We ran r²SCAN on a free-standing 2D crystal of MoTe2 (P63mc) (2 layers) and found that its electron affinity (EA) is 3.91 eV. In the lab, MoTe2 (P63/mmc) shows an electron affinity of 4.14 eV (film, 5.6 nm, UPS valence edge combined with the Tauc gap).
We ran HISS on CdAl4P4Se (R3m) and found that its computed widest DOS gap near the Fermi level EF is 2.580 eV and its computed energy of the lowest unoccupied state relative to the highest occupied state is 2.580 eV.